Calculated properties

rhombohedral Mg2ScN (R-3m, rhombohedral)
functional: r²SCAN
E_f: -0.4 eV per atom

cubic TaNi4Zn (F-43m, cubic)
functional: HISS
electronic density of states near the Fermi level (within about 0.4 eV): 0.511 states/eV per atom

LaCoInGaBi (Pmmm), 1 + 1 superlattice
functional: vdW-DF
elastic Debye temperature θD: 191.7 K

monoclinic LaCuHgAu (C2/m, monoclinic), superlattice with 2/2 periodicity
functional: HISS
calculated band gap Eg: 0.0 eV

trigonal InAl2NP2 (P3m1, trigonal)
functional: HSE12s
median optical transition energy: 5.778 eV

B1 MgO
functional: PBEsol0
Voigt–Reuss–Hill shear modulus: 140.8 GPa
E_Hill: 334.7 GPa
second-order elastic constant C11: 335.5 GPa
second-order elastic constant C12: 101.2 GPa
second-order elastic constant C44: 159.1 GPa
Poisson's ratio (Hill): 0.189
experiment: shear modulus = 129.4 GPa (periclase), Young's modulus = 320 GPa (cubic), C11 = 289.2 GPa (single crystal, 298 K), C12 = 96.4 GPa (rock salt, single crystal, 300 K, rectangular parallelepiped resonance), C44 = 157.1 GPa (rock salt, single crystal, 300 K, rectangular parallelepiped resonance), Poisson's ratio = 0.18 (cubic)

Fe3Si (Pm-3n)
functional: LDA
average volume per atom: 10 Å³/atom
experiment: Fe3Si (Fm-3m): volume = 11.24 Å³/atom (diffraction)

AlGa (Amm2), 1 + 1 superlattice
functional: HSE
calculated band gap Eg: 0.0 eV

BSe, 2D sheet, bilayer, 180° twist, Se on top of Se
functional: MS-B86bl
ionization energy: 5.6 eV

cubic ScAgCuGa (F-43m, cubic)
functional: PET-MAD-S 1.6 (machine-learned potential)
E_f: -0.3 eV per atom

Heusler MnCo2Si (Fm-3m)
functional: LDA
total magnetic moment per atom: 1.2 μB/atom
experiment: saturation moment per atom = 1.24 μB (L2_1)

Ag2AlFeS4 (I-4)
functional: GGA-PBEsol
average volume per atom: 20 Å³/atom